DFT results

Q: What does PBEsol give for ordered Ge0.5SiSn0.5C (#44)?
A: The average volume per atom is 15.4 Å³ per atom.

Task: estimate the PBEsol result for TaSiC2 (#156).
Answer: average volume per atom 12.2 Å³ per atom

Task: estimate the PET-OMat-S (machine-learned potential) result for PdAuSi2 (#63) (remark: doubtful: it relaxed to a cell whose proportions differ from the given one's by over 8%).
Answer: average volume per atom 16.4 Å³ per atom

Q: What does PBE give for paraelectric TaLiO3 (at 4 GPa)?
A: The average volume per atom is 10.6 Å³ per atom.
As measured, TaLiO3 (R3c) at ambient pressure has a volume of 10.57 Å³/atom (293 K, diffraction).

Q: What does PBEsol give for Nb2O5 (#59)?
A: The average volume per atom is 13.9 Å³ per atom.
As measured, Nb2O5 (C2/c) has a volume of 11.91 Å³/atom (diffraction).

Q: What does PBEsol give for TiSi2NbC4 (P3m1) (-2.4% biaxial strain in the (0001) plane)?
A: The average volume per atom is 11.4 Å³ per atom.

Task: estimate the MACE-MPA-0 (machine-learned potential) result for InLiTe2 (#74).
Answer: average volume per atom 28.0 Å³ per atom

Q: What does LDA give for SnGeO2Se2 (Cmmm)?
A: The average volume per atom is 17.2 Å³ per atom.